* TaVH (Cm): DFT-PBE atomic volume 11.4 A^3/atom
* lanthanum yttrium oxide (P3m1), biaxially strained by +1.5% in the (10-10) plane: DFT (r2SCAN) elastic strain energy 1.754 meV per atom, direction-averaged in-plane stress σ_ip (positive for tension) 1.377 GPa
* Ta₂MoHg (Fm-3m), under 8 GPa: DFT (LDA) (remark: without LO-TO splitting) ω_max(Γ) 201 cm-1
* GeSi₅ (P3m1), biaxially strained by +1.5% in the (0001) plane: optB88-vdW (remark: without LO-TO splitting) ω_max(Γ) 487 cm-1
* Ta2Nb4AsP5 (Cm), -0.5% uniaxial strain along [001]: DFT-PBE elastic strain energy 0.289 meV per atom, longitudinal stress in uniaxial tension (+) or compression (−) -1.041 GPa
* ordered ZnSe₀.₅S₀.₂₅Te₀.₂₅ (Pm), biaxially strained by -0.75% in the (010) plane: PET-MAD-S 1.6 (machine-learned potential) atomic volume 23.1 A^3/atom
* aluminium chloride (C2/m), biaxially strained by -0.75% in the (001) plane: PBE+D3 atomic volume 22.7 A^3/atom [measured: unstrained AlCl3 (C2/m): volume 22.09 Å³/atom (diffraction)]
* ordered Ge₀.₆₂₅Si₀.₃₇₅ (P3m1), under 6 GPa: DFT-PBE (remark: without LO-TO splitting) ω_max(Γ) 496 cm-1
* Ba₂SnTiO₆ (Pmm2): HSEsol computed minimum direct band gap 4.123 eV
* Ti₁₀FeSb₅ (I422): DFT-PBE net spin moment 0.07 μB per atom
* boron phosphide (P6₃/mmc): GFN1-xTB (tight binding) C44 2.50 GPa, Poisson's ratio (Voigt–Reuss–Hill average) 0.282 [measured: BP (F-43m): Poisson's ratio 0.19]
* ordered Sn₀.₁Si₀.₄Ge₀.₅ (Cm), +4.5% [001] uniaxial strain, lateral dimensions fixed: SevenNet-l3i5 (machine-learned potential) elastic strain energy 16.00 meV per atom, longitudinal stress in uniaxial tension (+) or compression (−) 4.746 GPa
* AlFe3O6 (R3): SevenNet-0 (machine-learned potential) bulk elastic modulus 164 GPa
* BaGa2As2 (P21/c): DFT (r2SCAN) computed band gap E_g 1.52 eV
* NiFe (R-3m): DFT-PBE ΔH_f 0.01 eV/atom
* sodium thioantimonite (R3c): revPBE+D3(BJ) hole eff. mass (directional harmonic avg.) 0.941 m_e